DFT results

## CsCl-type caesium hydride, +1.5% shear strain between [110] and [001]
DFT-LDA results
calculated band gap: 2.44 eV
expt.: CsH (Fm-3m): band gap 4.4 eV (at zero pressure)

## zinc-blende gallium bismide, +0.8% uniaxial strain along [001]
r2SCAN meta-GGA results
remark: doubtful: the k-mesh, or the interpolation on it, may be too coarse
density of states within about 0.2 eV of the Fermi level: 0.066 states/eV per atom

## baddeleyite-type TaNO, +1.6% biaxial strain in the (010) plane
PET-OMat-S (machine-learned potential) results
energy relative to the unstrained cell: 7.689 meV/atom
mean in-plane stress, positive in tension: 7.062 GPa

## CoNiSi (P63/mmc)
GGA-PBEsol results
volume: 10.4 Å³ per atom

## L12 Cu3Pd (Pm-3m)
SevenNet-l3i5 (machine-learned potential) results
volume: 12.8 Å³ per atom
expt.: volume 12.56 Å³/atom (diffraction)

## rubidium hexafluorotitanate(IV) (P-3m1)
GGA-PBE results
lowest optical phonon at the zone centre (negative if imaginary): 56.17 cm⁻¹
mean electronic relative permittivity: 2.267
long-wavelength refractive index (mean over directions): 1.506
birefringence (extraordinary less ordinary index): -0.023

## BAs (P63/mmc)
r²SCAN+rVV10 results
volume: 18.5 Å³ per atom
expt.: BAs (F-43m): volume 13.63 Å³/atom (diffraction)

## iron chromium selenide FeCr2Se4 (C2/m), +1.5% biaxial strain in the (010) plane
DFT-LDA results
density of states within about 0.2 eV of the Fermi level: 0.928 states/eV per atom
energy relative to the unstrained cell: 4.857 meV/atom
mean in-plane stress, positive in tension: 3.061 GPa